[HSE06] Co2Ir2Sb4TeSe3 (P1): computed band gap = 1.2 eV
[vdW-DF3-opt2] CuNiSb2 (P-3m1, #164): computed band gap = 0.0 eV
[PBEsol] ordered Cd0.25Zn0.75Se (P3m1, #156): computed band gap = 0.8 eV; vs expt.: Cd0.25Zn0.75Se (alloy, F-43m): band gap = 2.46 eV (film, 15 K, photoluminescence)
[PBEsol] B1 zinc selenide, +2% biaxial strain in the (001) plane: computed band gap = 0.0 eV; vs expt.: unstrained ZnSe (F-43m): band gap = 2.8 eV (0 K)